DFT results

We ran HSE on ordered Ta$_{0.5}$Nb$_{0.5}$AsO$_5$ [Amm2] (on the lattice of TaNbV2O10) and found that its calculated minimum direct band gap is 4.740 eV. Experimentally, unstrained Bi2Se3 (rhombohedral, R-3m) has a band gap of 0.3 eV (single crystal). When paraguanajuatite (bismuth selenide) (-3% uniaxial strain along [0001]) is calculated with HSEsol, the calculated minimum direct band gap is 0.551 eV. We ran TASK on CaMgGe [F-43m] and found that its calculated minimum direct band gap is 1.902 eV. When unstrained WSnO4 (β, P213) is measured, the band gap is 2.7 eV (approximate). We ran HSE on alpha-WSnO$_4$ (+1.5% biaxial strain in the (100) plane) (remark: doubtful: two programs disagree under PBEsol) and found that its calculated minimum direct band gap is 2.514 eV. We ran HSE on In7AlSb8 [R3m] and found that its calculated minimum direct band gap is 0.480 eV. We ran HSEsol on full-Heusler TiRu$_2$Si and found that its calculated minimum direct band gap is 1.228 eV. When Y$_2$CBr$_2$ [R-3m] (+2.4% shear strain between [11-20] and [0001]) is calculated with DD-RSH-CAM, the calculated minimum direct band gap is 1.935 eV. When Ga$_2$AlSb$_3$ [I-4m2] (+3.6% uniaxial strain along [100]) is calculated with GLLB-SC, the calculated minimum direct band gap is 0.494 eV. When Ca2AuN [R3m, #160] is calculated with HSE, the calculated minimum direct band gap is 1.192 eV. When LuOH [R-3m] is calculated with RS-DDH, the calculated minimum direct band gap is 5.457 eV. When ordered Cd$_{0.5}$Hg$_{0.5}$Se$_{0.5}$Te$_{0.5}$ [Pm] is calculated with HSE, the calculated minimum direct band gap is 0.504 eV and the harmonic mean of the directional hole effective masses is 0.120 m_e. When NaHg2AlS4 [I-42m] is calculated with SOGGA11-X, the calculated minimum direct band gap is 3.789 eV. We ran HSEsol on KLiCdTe$_2$ [P3m1] and found that its calculated minimum direct band gap is 1.618 eV. As measured, SrSiN2 (P21/c) has a band gap of 4.2 eV (powder, diffuse reflectance). We ran evGW0@PBEsol on SrSiN$_2$ [I-42d] and found that its calculated minimum direct band gap is 5.070 eV. When stannite Cu$_2$HgSiTe$_4$ [I-42m] is calculated with HISS+SOC, the calculated minimum direct band gap is 1.004 eV. When ordered Cd$_{0.2}$Zn$_{0.8}$S$_{0.2}$Se$_{0.8}$ [R3m] is calculated with HSE, the calculated minimum direct band gap is 1.880 eV. We ran BEEF-vdW on SnGe$_7$Si$_4$ [P1] (-1.6% biaxial strain in the (001) plane) and found that its calculated minimum direct band gap is 0.612 eV. We ran DSH on Be2Sn2PAs3 [C2] (+1.5% biaxial strain in the (001) plane) and found that its calculated minimum direct band gap is 1.575 eV. When RaCaPd2O6 [P3m1] is calculated with HSE, the calculated minimum direct band gap is 3.546 eV and the harmonic mean of the directional hole effective masses is 2.700 m_e. We ran HSE on CaCd$_2$ZnTe$_4$ [R3m] and found that its calculated minimum direct band gap is 1.815 eV. When CsAuF$_6$ (cesium hexafluoroaurate) [R-3m] is calculated with optPBE-vdW, the calculated minimum direct band gap is 2.100 eV. We ran GGA-PBEsol on BaZnO2 [P3121] (-1% uniaxial strain along [1-100]) and found that its calculated minimum direct band gap is 2.423 eV. When LaSbO$_4$ (lanthanum orthoantimonate) [I4$_1$/a] is calculated with DD-RSH-CAM, the calculated minimum direct band gap is 6.061 eV. We ran HSEsol+SOC on NaGeSb [P6$_3$mc] (+1% biaxial strain in the (0001) plane) and found that its calculated minimum direct band gap is 0.751 eV, its strain-induced change in total energy is 1.510 meV atom⁻¹ and its mean in-plane stress σ$_∥$ (positive = tensile) is 0.871 GPa. We ran HSE on Cs2Li3I5 [C2/m] (at 8 GPa) and found that its calculated minimum direct band gap is 4.836 eV. When BaBTe$_3$ [P1] is calculated with HSE, the calculated minimum direct band gap is 1.380 eV. When LiHg2BSe4 [I-4] (+1.5% biaxial strain in the (001) plane) is calculated with HSE, the calculated minimum direct band gap is 1.535 eV, the strain-induced change in total energy is 2.243 meV atom⁻¹ and the mean in-plane stress σ$_∥$ (positive = tensile) is 1.023 GPa. We ran evGW0@r²SCAN on Mg$_3$Cd$_3$S$_4$Se$_2$ [P4mm] and found that its calculated minimum direct band gap is 2.486 eV. In experiments on MgTe (F-43m), the band gap is 3.4 eV (zincblende, direct, low temperature). We ran QSGW on MgTe (magnesium telluride) [F-43m] and found that its calculated minimum direct band gap is 4.337 eV. Measurements on unstrained YOF (R-3m) find a band gap of 7.2 eV (powder). When tetragonal yttrium oxyfluoride [P4/nmm] (+4.5% shear strain between [110] and [001]) is calculated with CAM-B3LYP, the calculated minimum direct band gap is 9.923 eV. We ran HSE on ordered Sc$_{0.5}$Al$_{0.5}$N [C2/m] and found that its calculated minimum direct band gap is 3.603 eV. We ran r²SCAN+rVV10+SOC on AgRhSnS$_4$ [Imma] and found that its calculated minimum direct band gap is 1.296 eV.